3R-NbS2, applied [11-20]–[1-100] shear of +0.75% | optB88-vdW (remark: without LO-TO splitting) | top optical phonon: 376 cm-1; vs experiment: unstrained NbS2 (3-layer polytype, R3m): highest zone-centre phonon 450 cm⁻¹ (Raman spectroscopy)
Cd3Mg3S2Se4 [No. 156] | vdW-DF3-opt1 | volume: 25.9 Å³/atom
Y2Ag2Te [No. 187] | DFT-PBEsol | bulk modulus: 70 GPa
MgInAlSe4 [No. 82] | PET-OMat-S (machine-learned potential) | volume: 28.2 Å³/atom
LaYPd2O5 [No. 6] | SevenNet-0 (machine-learned potential) | energy of formation: -2.19 eV/atom
β-Ga2O3, uniaxially strained by -2.4% along [100] | DFT-r2SCAN | longest distance from Ga to its first shell of neighbours: 2.082 Å | mean transverse strain: 0.719 %
Ni4Ga4SiGe [No. 12] | DFT-HSE06 | volume: 13.4 Å³/atom
CuCdHgAs2O8 [No. 1] | r2SCAN+D3(BJ) | energy of formation: -1.17 eV/atom